DFT results

Task: estimate the r²SCAN+D3(BJ) result for C8H4N2S2 in P21/c (at 4.5 GPa).
Answer: V/N 10 Å^3/atom
In the lab, C8H4N2S2 (P21/c) at ambient pressure shows a volume of 11.69 Å³/atom (153 K, diffraction).

Q: What does hybrid DFT (HSE06) give for MgLi3 in Pm-3m?
A: The V/N is 20 Å^3/atom.

Task: estimate the SCAN result for CaAs2O4 in I4/mmm.
Answer: V/N 13 Å^3/atom

Task: estimate the DFT (r2SCAN) result for In3Ga2P4As in I-4m2.
Answer: V/N 24 Å^3/atom